Calculated properties

formula & symmetry & method & result & expt. \\
\hline
HfPS & Immm & r²SCAN & reflectance at 450 nm 41 %; reflectance at 550 nm 35 %; reflectance at 633 nm 31 %; reflectance at 650 nm 31 % & - \\
trigonal Ca1 O6 Ru1 Sc1 & P$\bar{3}$1c & r²SCAN & rigidity modulus 46.7 GPa; Young's modulus (Y) 122 GPa; Poisson's ratio σ 0.30; theoretical density 4.02 g/cc; bulk modulus −V(∂P/∂V) 89.9 GPa; universal elastic anisotropy index 0.89 & - \\
monoclinic Ba1 Fe2 S3 & Pm & GW (G0W0 from r2SCAN) & calculated minimum direct energy gap 1.50 eV; calculated band gap with SOC 1.49 eV; quasiparticle weight at the valence band maximum 0.66; quasi-particle pole strength at the conduction band bottom 0.66 & Ba1 Fe2 S3 (Cmcm): band gap = 0.16 eV (Arrhenius fit of resistivity) \\
orthorhombic Cu2 Pt1 Se4 & Imma & r²SCAN & DOS at E$_F$ 0.49 per eV per atom & - \\
trigonal As1 Ge1 In1 S1 & P3m1 & r2SCAN+rVV10 & splitting of the top two valence bands 0.82 eV & - \\
monoclinic Cu1 O6 Se1 Zn2 & C2/c & r²SCAN & calculated minimum direct energy gap 0.87 eV & - \\
PdCu6Ag & P4/mmm & r²SCAN & ρ × λ (worst axis) 11.3 ×10⁻¹⁶ Ω m² & - \\
monoclinic Ni2 Pt8 Ta1 & C2/m & r²SCAN & DOS at E$_F$ with SOC 0.93 per eV per atom; cohesive energy per atom with spin-orbit coupling (SOC) 5.57 eV per atom & - \\
monoclinic Cu2 Hf4 Zn5 & P2/m & r²SCAN & Bader partial charge averaged over Hf sites 1.33 e; Bader partial charge averaged over Cu sites -1.09 e; Bader partial charge averaged over Zn sites -0.62 e & - \\
hexagonal Au2 Hg3 Sc3 & P$\bar{6}$2m & r²SCAN & Sc 3d projected DOS at the Fermi level (states/eV per Sc atom) 1.15; Au 5d projected DOS at the Fermi level (states/eV per Au atom) 0.069; Hg 5d projected DOS at the Fermi level (states/eV per Hg atom) 0.025 & - \\
Ta2V3P2 & C2/m & r²SCAN & DOS at E$_F$ with SOC 0.75 per eV per atom; cohesive energy per atom with spin-orbit coupling (SOC) 5.86 eV per atom & - \\
monoclinic In2 Na3 O6 Y1 & C2/m & r²SCAN & mean atomic volume 12.8 Å^3/atom & - \\